Compound & Symmetry & System & Theory & Remark & Result & observed \\
\hline
α-quartz BeF2 & P3_121 & - & DFT (PBE) & - & ε_s 3.5 & - \\
As3BGa2 & Imm2 & -3% biaxial strain in the (010) plane, other dimensions held & DFT-LDA & without LO-TO splitting & top zone-centre optical mode 649 cm⁻¹ & - \\
Mg3ZnS4 & Pm-3m & - & DFT (PBE) & - & volume per atom 17.9 Å3/atom & - \\
CrMoC2 & P4/mmm & - & revPBE & - & incompressibility 286 GPa & - \\
MgO3Zn2 & Cm & Cm order with 44% unlike pairs & MACE-MPA-0 (machine-learned potential) & - & volume per atom 12.3 Å3/atom & - \\
CaO6Sn2Sr & Fm-3m & - & DFT (PBEsol) & - & E_form -2.21 eV per atom & - \\
TiTa2NbC4 & Cm & - & SevenNet-l3i5 (machine-learned potential) & - & E_form -0.72 eV per atom & - \\
HfZrO4 & Pc & - & r2SCAN meta-GGA & - & a-axis lattice constant 5.125 Å; cell parameter along the b axis 5.194 Å; lattice parameter c 5.299 Å; crystal density 7.964 g/cm^3; ⟨d_NN⟩ 2.076 Å; conventional unit cell angle β 99.41 degrees & - \\
N2NbTa & C2 & -1.2% uniaxial strain along [100] & DFT (PBE) & - & longest N–neighbour distance in the first coordination sphere 2.273 Å; ⟨ε_⊥⟩ 0.258 % & - \\
NaSr2NbS6 & Fm-3m & - & PW91 & - & density of electronic states g(E) within roughly 0.2 eV on either side of the Fermi level 0.783 states/eV per atom & - \\
AlGaIn2N4 & P3m1 & +2.4% uniaxial strain along [0001] & GFN1-xTB (tight binding) & - & E(ε) − E(0) 3.535 meV per atom; σ_uniaxial (tensile > 0) 3.192 GPa & - \\
phenacite-type Ge3N4 & - & - & PW91 & doubtful: it includes the strain energy of another functional's geometry & relative total energy (Fd-3m phase taken as zero) -74.10 meV per atom & - \\
Co & Fm-3m & - & r2SCAN meta-GGA & - & density of electronic states g(E) within roughly 0.2 eV on either side of the Fermi level 0.646 states/eV per atom; mean magnitude of the group velocity on the Fermi surface 5.414 10⁵ m/s; electron spin polarization in an energy window around E_F -61.03 %; G_H 108.6 GPa; Hill Young's modulus E_H 278.5 GPa; elastic constant C11 287.9 GPa & Young's modulus 199.7 GPa (β (fcc), 298 K), C11 225 GPa (298 K); Co (ε, hcp, P63/mmc): shear modulus 77.3 GPa \\
TaMo2N3 & P-6m2 & - & r²SCAN+D3(BJ)-ATM & - & density of electronic states g(E) within roughly 0.4 eV on either side of the Fermi level 0.392 states/eV per atom & - \\
HfMg2O6Si & R3 & - & MACE-MPA-0 (machine-learned potential) & - & elastic constant C44 71.57 GPa; ν (Hill average) 0.253; polycrystalline P-wave velocity 6.831 km/s; isotropic aggregate V_S 3.928 km/s; Debye temperature from elastic constants 597.6 K & - \\
Ruddlesden–Popper Sr3Ti2O7 & I4/mmm & -2.4% uniaxial strain along [110], other dimensions held & DFT (PBE) & - & effective mass of electrons 0.60 m_e & - \\
NaCl-type AlP & - & - & WC & - & density of electronic states g(E) within roughly 0.2 eV on either side of the Fermi level 0.330 states/eV per atom; mean magnitude of the group velocity on the Fermi surface 6.584 10⁵ m/s & - \\
AsGa3InSb3 & P3m1 & - & PBEsol0 & doubtful: the run may have ended in a false, metastable or unconverged electronic or spin state & calculated direct band gap 0.603 eV & - \\
Ti2NbCN2 & Imm2 & - & DFT (PBEsol) & - & E_form -1.46 eV per atom & - \\
N2VW & P4/mmm & at 2.5 GPa & DFT-LDA & - & density of electronic states g(E) within roughly 0.2 eV on either side of the Fermi level 0.686 states/eV per atom & - \\
rocksalt NZr & Fm-3m & - & LAK & - & density of electronic states g(E) within roughly 0.2 eV on either side of the Fermi level 0.313 states/eV per atom & - \\
orthorhombic BaO3Pb & - & - & r²SCAN+D3(BJ) & doubtful: it includes the strain energy of another functional's geometry & E_form -1.95 eV per atom & - \\
MoO12W3 & P4mm & at 8 GPa & DFT (PBE) & doubtful & effective mass of electrons 0.23 m_e & - \\
α-GaN & - & - & DFT (PBE) & - & incompressibility 176 GPa & bulk modulus 180 GPa \\